Computed values

At the rSCAN level, triclinic ZnAl2Se3Te (space group P1) (remark: doubtful: it includes the strain energy of another functional's geometry) shows a formation energy of -0.88 eV/atom.
According to GGA-PBEsol, rhombohedral ordered Ga0.75Al0.25N (space group R3m) (-0.8% [11-20] uniaxial strain) (remark: without LO-TO splitting) has a highest zone-center phonon of 765 cm-1.
At the HSE level, rhombohedral Ta4Nb3 (space group R-3m) shows a volume of 18.0 Å³/atom.
According to GGA-PBEsol, Ca3GaO (space group Pm-3m) has a volume of 21.3 Å³/atom.
At the HSE level, rhombohedral Na4RaP2 (space group R-3m) (-2% [1-100] uniaxial strain) shows a volume of 25.9 Å³/atom.
According to r²SCAN, orthorhombic Mg2SnZnO4 (space group Pmm2) has a lattice constant a of 4.153 Å, a lattice constant b of 6.862 Å, a lattice constant c of 3.337 Å, a density of 5.181 g/cm³ and a mean distance to the nearest neighbour of 2.074 Å.
At the PET-MAD-S 1.6 (machine-learned potential) level, tetragonal Y2ScGaN (space group P4/mmm) (remark: without LO-TO splitting) shows a highest zone-center phonon of 434 cm-1.
According to vdW-DF3-opt1, monoclinic MoP4 (space group C2/m) has a formation energy of -0.32 eV/atom.
At the rev-vdW-DF2 level, trigonal TaSnS3Te (space group P3m1) shows a volume of 23.3 Å³/atom.
According to PET-OMat-S (machine-learned potential), Ga4AlInN2As4 (space group P1) has a transverse speed of sound in a polycrystal of 2.868 km/s and an elastic Debye temperature of 350.8 K.
According to r²SCAN, orthorhombic Ta2NbCN2 (space group Ama2) has a calculated band gap of 0.00 eV.
In experiments on unstrained BaTiO3 (P4mm), the band gap is 3.1 eV (single crystal). According to HLE17, orthorhombic BaTiO3 (applied [100]–[001] shear of +2.25%) has a calculated band gap of 2.47 eV.
Experimentally, unstrained ZnTe (F-43m) has a band gap of 2.26 eV. At the HSEsol level, ZnTe (applied [001]–[110] shear of +6.75%) shows a calculated band gap of 1.83 eV.
At the HISS level, perovskite SrFeO3 (+1.5% [001] uniaxial strain) shows a lowest optical phonon at the zone centre (negative if imaginary) of 166.1 cm⁻¹.
According to GFN1-xTB (tight binding), rhombohedral C3GeSi6 (space group R3m) has a volume of 15.5 Å³/atom.
According to DD-PBE0, ScGaAl2N4 (space group P-42m) has a calculated smallest direct gap of 4.778 eV.
According to optPBE-vdW, monoclinic B4N2AsP (space group Pm) has a formation energy of -0.15 eV/atom.
At the GGA-PBEsol level, monoclinic SrCa5P3At3 (space group Cm) (at 1.5 gigapascals) shows a calculated smallest direct gap of 1.725 eV.
According to HSE, tetragonal BaTa2O6 (space group P4/mmm) (remark: doubtful: it includes the strain energy of another functional's geometry) has a formation energy of -3.06 eV/atom.
According to SevenNet-l3i5 (machine-learned potential), orthorhombic CaS3 (space group Aea2) (remark: doubtful: it relaxed to a cell whose proportions differ from the given one's by over 8%) has a shear modulus (Hill average) of 12.88 GPa, a Young's modulus (Hill average) of 34.29 GPa, a highest zone-centre vibration of the computed cell of 461.9 cm⁻¹, a Poisson's ratio (Hill average) of 0.332, a longitudinal speed of sound in a polycrystal of 4.563 km/s and a transverse speed of sound in a polycrystal of 2.291 km/s.
At the OFR2 level, A15 Ti3Au shows a density of states within about 0.2 eV of the Fermi level of 0.948 states/eV per atom.
At the GGA-PBEsol level, tetragonal Sr2K2NiO2Se2 (space group I4/mmm) shows a bulk modulus of 55 GPa.
At the GGA-PBEsol level, orthorhombic LaYPtGe (space group Amm2) shows a resistivity at 300 K of 47.6 μΩ cm.
At the HSE level, Pb2SeTe (space group P4/nmm) (+2.4% biaxial strain in the (001) plane) (remark: doubtful) shows an energy relative to the unstrained cell of 13.35 meV/atom.
According to r²SCAN, tetragonal ordered Ga0.5Al0.5N (space group P4/nmm) (at 10 gigapascals) has a lattice constant a of 2.887 Å, a lattice constant c of 8.185 Å, a density of 6.071 g/cm³, a mean distance to the nearest neighbour of 2.004 Å, a shortest distance from Al to its first shell of neighbours of 1.974 Å and a longest distance from Al to its first shell of neighbours of 2.042 Å.
According to r²SCAN, cubic MgHfIrGa (space group F-43m) has a hole mass (harmonic mean over directions) of 0.534 m_e.
At the r²SCAN-L level, SnGeSi8C2 (space group Cm) (remark: doubtful: it includes the strain energy of another functional's geometry) shows an energy of mixing from GeSi4C and SnSi4C in the P3m1 structure of 9.098 meV/atom.
According to PBEsol+DMFT, monoclinic RhCuTe4 (space group P2/m) has a largest lasting moment of a d shell in the paramagnet of 0.052 μB, a largest instantaneous moment of a d shell of 1.144 μB and a mass enhancement of the quasiparticles of 1.020.
According to optB88-vdW, tetragonal Ca3Mg2Al (space group P4/mmm) (remark: doubtful: it includes the strain energy of another functional's geometry) has a formation energy of -0.18 eV/atom.
At the HSE06+BSE level, InMoO4F (space group C2/m) (at 3 GPa) shows a binding energy of the lowest direct exciton of 1.804 eV, an energy of the lowest bright exciton of 4.088 eV and a refractive index at 589 nm with excitons of 1.910.
According to optB88-vdW, rhombohedral ordered PbHgS0.5Te1.5 (space group R3m) has a formation energy of -0.15 eV/atom.
According to GGA-PBEsol, hexagonal CrNi2 (space group P6_3/mmc) (using the CrRh2 cell parameters) (remark: without LO-TO splitting) has a highest zone-center phonon of 231 cm-1.